DFT results

## Zr2TiCu [P4/mmm, tetragonal]
PET-OMat-S (machine-learned potential) results
remark: without LO-TO splitting
top zone-centre optical mode: 240 1/cm

## BTaO4 [F-43m, cubic]
HSEsol results
remark: without LO-TO splitting
top zone-centre optical mode: 1192 1/cm

## MgAgF4 [I4/mcm]
PBEsol results
remark: without LO-TO splitting
top zone-centre optical mode: 462 1/cm

## Rb2CdF2I2 [I4/mmm], -0.5% biaxial strain in the (001) plane
SOGGA results
remark: without LO-TO splitting
top zone-centre optical mode: 228 1/cm

## BSi2As [I-42d, tetragonal], external pressure of 3 GPa
r2SCAN results
remark: without LO-TO splitting
top zone-centre optical mode: 779 1/cm

## Ta2V2CN [P-3m1]
PET-MAD-S 1.6 (machine-learned potential) results
remark: without LO-TO splitting
top zone-centre optical mode: 651 1/cm

## TiRh5 [Cmmm, orthorhombic]
PBEsol results
remark: without LO-TO splitting
top zone-centre optical mode: 261 1/cm

## FeRh3Al2 [P4/mmm, tetragonal]
r2SCAN results
remark: without LO-TO splitting
top zone-centre optical mode: 384 1/cm

## tetragonal rutile tin(IV) oxide, (100) in-plane biaxial strain of +0.75%
PBEsol+D3(BJ)-ATM+SOC results
remark: without LO-TO splitting
top zone-centre optical mode: 742 1/cm
expt.: unstrained SnO2 (rutile (cassiterite), P42/mnm): highest zone-centre phonon = 773 cm⁻¹ (Raman)

## Na2BaSiTe4 [I-42m, tetragonal], in the unit cell of Na2BaSiSe4
PBEsol results
remark: without LO-TO splitting
top zone-centre optical mode: 387 1/cm

## Ca6Se3O2 [C2/m]
vdW-DF2 results
remark: without LO-TO splitting
top zone-centre optical mode: 302 1/cm

## zinc blende cadmium monosulfide, under uniaxial strain of +2% in the [001] direction
PBEsol results
remark: without LO-TO splitting
top zone-centre optical mode: 235 1/cm
expt.: CdS (F-43m): highest zone-centre phonon = 246 cm⁻¹ (film, 4.1 nm, 100 K, in situ resonant Raman)

## B2 ruthenium monoaluminide [Pm-3m, cubic], -4.5% [111] uniaxial strain, lateral dimensions fixed
r2SCAN results
remark: without LO-TO splitting
top zone-centre optical mode: 399 1/cm

## baddeleyite-type hafnium(IV) oxide, under uniaxial strain of -3.6% in the [100] direction
PBEsol results
remark: without LO-TO splitting
top zone-centre optical mode: 776 1/cm
expt.: unstrained HfO2 (P21/c): highest zone-centre phonon = 773 cm⁻¹ (Raman scattering)

## Hf2MnIr [Fm-3m, cubic]
PBEsol results
remark: without LO-TO splitting
top zone-centre optical mode: 214 1/cm

## BaNiAs2 [Cmcm, orthorhombic]
r2SCAN results
remark: without LO-TO splitting
top zone-centre optical mode: 211 1/cm

## Zr2PdSb3 [P-4m2, tetragonal]
HISS results
remark: without LO-TO splitting
top zone-centre optical mode: 201 1/cm

## Sr2AuP [Fm-3m, cubic]
PBEsol results
remark: without LO-TO splitting
top zone-centre optical mode: 156 1/cm

## BeCdSn2Bi4 [I-4, tetragonal]
PET-OMat-S (machine-learned potential) results
remark: without LO-TO splitting
top zone-centre optical mode: 401 1/cm

## SnSi4C5 [R3m]
PET-OMat-S+D3(BJ) (machine-learned potential) results
remark: without LO-TO splitting
top zone-centre optical mode: 930 1/cm

## barium monoselenide [P6_3/mmc, hexagonal]
PBEsol results
remark: without LO-TO splitting
top zone-centre optical mode: 151 1/cm
expt.: BaSe (Fm-3m): highest zone-centre phonon = 100 cm⁻¹ (infrared reflection TO mode)

## Y4Sc2C3 [C2/m, monoclinic]
PBEsol results
remark: without LO-TO splitting
top zone-centre optical mode: 486 1/cm

## Bi3AsSe3Te3 [R3m], on the lattice of Bi3SbSe3Te3
r²SCAN+D3(BJ) results
remark: without LO-TO splitting
top zone-centre optical mode: 185 1/cm

## RbTlS [R3m, rhombohedral]
PBEsol results
remark: without LO-TO splitting
top zone-centre optical mode: 206 1/cm